DFT results

crystal	space group	case	theory	result	measured
Cr2Te3	R-3	-	GGA-PBE	lattice constant a 6.892 Å; lattice constant c 18.45 Å; density 6.388 g/cm³; mean distance to the nearest neighbour 2.729 Å	Cr2Te3 (P-31c): density = 7 g/cm³
Sn2NiCu5	Pmm2	uniaxial strain ε = +0.8% along [010]	GGA-PBE	lattice constant a 4.335 Å; lattice constant b 5.455 Å; lattice constant c 4.840 Å; density 8.906 g/cm³; mean distance to the nearest neighbour 2.632 Å; shortest distance from Sn to its first shell of neighbours 2.670 Å	-
Pt7GeSi	P3m1	-	GGA-PBE	lattice constant a 4.366 Å; lattice constant c 8.549 Å; density 17.25 g/cm³; mean distance to the nearest neighbour 2.528 Å	-
FeCo2NiB4	Pm	+2% uniaxial strain along [010]	GGA-PBEsol	lattice constant a 3.884 Å; lattice constant b 3.109 Å; lattice constant c 5.060 Å; density 7.494 g/cm³; mean distance to the nearest neighbour 1.954 Å; shortest distance from Co to its first shell of neighbours 2.022 Å	-
bcc Cs	-	-	GGA-PBEsol	lattice constant a 6.008 Å; density 2.035 g/cm³; mean distance to the nearest neighbour 5.203 Å; shortest distance from Cs to another atom 5.203 Å	a = 6.05 Å (bcc, equilibrium value at absolute zero), density = 1.87 g/cm³ (bcc, 298 K)
CoCu	P63/mmc	+0.8% uniaxial strain along [1-100]	GGA-PBEsol	lattice constant a 2.468 Å; lattice constant c 8.316 Å; density 9.327 g/cm³; mean distance to the nearest neighbour 2.447 Å; shortest distance from Co to its first shell of neighbours 2.447 Å; longest distance from Co to its first shell of neighbours 2.519 Å	-
CdCeRu2O6	R32	at 2 GPa	GGA-PBEsol	lattice constant a 5.594 Å; lattice constant c 12.40 Å; density 8.161 g/cm³; mean distance to the nearest neighbour 2.044 Å; mean distance from the Cd site to its 3 nearest neighbours 2.199 Å	-
AlScO3	R32	-	GGA-PBE	lattice constant a 5.105 Å; lattice constant c 13.70 Å; density 3.864 g/cm³; mean distance to the nearest neighbour 1.971 Å	AlScO3 (perovskite, Pnma): density = 4.28 g/cm³
AlGa5Sb6	Cm	-	GGA-PBEsol	lattice constant a 14.36 Å; lattice constant b 4.333 Å; lattice constant c 12.23 Å; density 5.336 g/cm³; mean distance to the nearest neighbour 2.648 Å; β of the conventional cell 115.2 °	-
RuSr2O2S2	Imm2	uniaxial strain ε = +1.5% along [001]	GGA-PBE	lattice constant a 3.867 Å; lattice constant b 4.594 Å; lattice constant c 14.73 Å; density 4.725 g/cm³; mean distance to the nearest neighbour 2.331 Å; shortest distance from O to its first shell of neighbours 1.934 Å	-
MgI2	-	sheet	GGA-PBEsol	lattice constant a 4.127 Å; mean distance to the nearest neighbour 2.909 Å; height between the outermost atoms 3.337 Å; shortest distance from I to its first shell of neighbours 2.909 Å; longest distance from I to its first shell of neighbours 2.909 Å	-
CuFeAsO4	Pnma	-	PBE+U	lattice constant a 10.99 Å; lattice constant b 6.203 Å; lattice constant c 5.126 Å	-
Ni3Mg2P	R-3m	-	GGA-PBE	lattice constant a 4.989 Å; lattice constant c 10.85 Å; density 5.445 g/cm³; mean distance to the nearest neighbour 2.432 Å; shortest distance from P to its first shell of neighbours 2.312 Å; longest distance from P to its first shell of neighbours 2.312 Å	a = 4.971, c = 10.961 Å (X-ray diffraction)
InCuF4	C2/m	-2.4% (001) biaxial strain	GGA-PBEsol	lattice constant a 6.742 Å; lattice constant c 3.392 Å; density 5.176 g/cm³; mean distance to the nearest neighbour 2.063 Å; shortest distance from In to its first shell of neighbours 2.067 Å; longest distance from In to its first shell of neighbours 2.159 Å	-
NbV3O8	Cm	no spin	GGA-PBEsol	lattice constant a 12.14 Å; lattice constant b 3.729 Å; lattice constant c 6.423 Å; density 4.526 g/cm³; mean distance to the nearest neighbour 1.829 Å	-
Pb2SbNbO6	Amm2	+1.2% (001) biaxial strain	GGA-PBEsol	lattice constant a 8.182 Å; lattice constant b 6.187 Å; lattice constant c 6.165 Å; density 7.716 g/cm³; mean distance to the nearest neighbour 2.064 Å; shortest distance from Nb to its first shell of neighbours 1.849 Å	-